Simulation summary

AsGa<sub>2</sub>In<sub>2</sub>N<sub>3</sub> [#156], under an applied pressure of 3 GPa
functional: LDA
calculated band gap: 0.00 eV

ordered K<sub>0.5</sub>Li<sub>0.5</sub>NbO<sub>3</sub> [#146], (0001)-plane biaxial strain: -3%
functional: HSE06@PBE
calculated band gap: 6.02 eV

ordered HgS<sub>0.5</sub>Te<sub>0.5</sub> [#156]
functional: HSE06+D3(BJ)
calculated band gap: 0.00 eV

rock-salt silver(I) chloride [#225], with the lattice vectors of NaCl
functional: MS2
calculated band gap: 1.17 eV
lab value: unstrained AgCl (rock-salt, Fm-3m): band gap 3.2 eV (300 K, indirect)

BBe<sub>2</sub>F<sub>2</sub>O<sub>3</sub>Rb [#155], (0001)-plane biaxial strain: -1.2%
functional: PBE0@PBE
calculated band gap: 8.62 eV
lab value: unstrained BBe2F2O3Rb (R32): optical gap 8.18 eV (UV absorption edge)

Ni4Zn [R-3m], -1.6% uniaxial strain along [0001]
functional: PBE
calculated band gap: 0.00 eV

wurtzite gallium(III) arsenide
functional: PBE
calculated band gap: 0.17 eV
lab value: GaAs (ZnS type, F-43m): band gap 1.35 eV (298 K)

FeNi<sub>5</sub>O<sub>6</sub> [#12], +2% biaxial strain parallel to (001), zero out-of-plane strain
functional: PBE
remark: not the ground state
calculated band gap: 0.00 eV

BaO<sub>6</sub>PbTi<sub>2</sub> [#99], with the lattice vectors of SrPbTi<sub>2</sub>O<sub>6</sub>
functional: HSE06
calculated band gap: 2.65 eV

Al<sub>2</sub>ClSb [#187]
functional: rev-vdW-DF2
calculated band gap: 0.00 eV

CGe<sub>2</sub>SnZr<sub>2</sub> [#156]
functional: rev-vdW-DF2
calculated band gap: 0.00 eV

NSW<sub>4</sub> [#119]
functional: PBEsol
calculated band gap: 0.00 eV

Ga2AlAsSb2 [P3m1]
functional: LDA
calculated band gap: 0.30 eV

Mo<sub>3</sub>Ti [#223]
functional: PBEsol
calculated band gap: 0.00 eV

WMoS3Se [P3m1], at 2 GPa
functional: PBE0@PBE
calculated band gap: 1.72 eV

AlGa<sub>2</sub>N<sub>3</sub> [#8], +1.5% biaxial strain parallel to (001), zero out-of-plane strain
functional: HSE06@PBE
calculated band gap: 3.63 eV
lab value: AlGa2N3 (alloy, P63mc): band gap 4.09 eV (film, photoluminescence peak)